Simulation summary

At the r2SCAN meta-GGA level, NbO2F (space group Im-3) shows a formation energy from the elements of -3.04 eV atom⁻¹.

At the r2SCAN meta-GGA level, CaNiSnN2 (space group P4/nmm) shows a formation energy from the elements of -0.30 eV atom⁻¹.

At the r2SCAN meta-GGA level, cubic Mn4VTa (space group F-43m) shows a formation energy from the elements of 0.02 eV atom⁻¹.

According to r²SCAN+U, LiNiO2 (space group I41/a) has a formation energy from the elements of -1.51 eV atom⁻¹. When LiNiO2 (R-3m) is measured, the formation enthalpy is -593.2 kJ/mol (powder, 298 K, high-temperature oxide melt drop solution calorimetry).